Calculated properties

Compound	Space group	System	lab value	Functional	Remark	Static relative permittivity
BP	#216	lattice fixed to that of BAs	unstrained BP (cubic, F-43m): static permittivity 11 (298 K)	PBEsol	-	9.5
SrPbTi₂O₆	#25	+1.5% shear deformation between [001] and [100]	unstrained SrPbTi2O6 (alloy, P4mm): static permittivity 813 (298 K, dielectric measurement at 100 Hz)	r2SCAN	-	91.2
Li4AsH	I41/a	-1.5% uniaxial strain along [001]	-	PBEsol	-	21.7
3C-SiC	F-43m	-1.5% uniaxial strain along [110]	unstrained SiC (3C, F-43m): static permittivity 9.7 (298 K)	PBE	-	10.3
HfO2	P42/nmc	-1.5% biaxial strain in the (110) plane	unstrained HfO2 (phase not stated): static permittivity 24	PBE	-	77.4
NaInS₂	#166	+2% (0001) biaxial strain	-	PBEsol	-	16.0
Al₂PAs	#160	pressure: 3 GPa	-	PBEsol	-	10.8
Zn₂SSe	#160	-	-	PBE	doubtful	10.1
TiGeO4	F-43m	-	-	PBE	-	5.3
Ce₂SnO₆	#164	-	-	PBEsol	-	26.5
elpasolite (K₂NaAlF₆)	-	-0.75% (111) biaxial strain	-	PBEsol	-	7.2
KCdCO₃F	#187	-	-	r2SCAN	-	9.9
Ba₂CaWO₆	#87	+1.2% (110) biaxial strain	-	PBEsol	-	28.3
matlockite-type PbFI	-	-	-	PBEsol	-	36.1
LiCa₃MgB₃N₆	#166	+2.4% (0001) biaxial strain	-	PBEsol	-	19.8
InGa₄AlP₆	#146	-2% (0001) biaxial strain	-	r²SCAN+D3(BJ)	-	10.8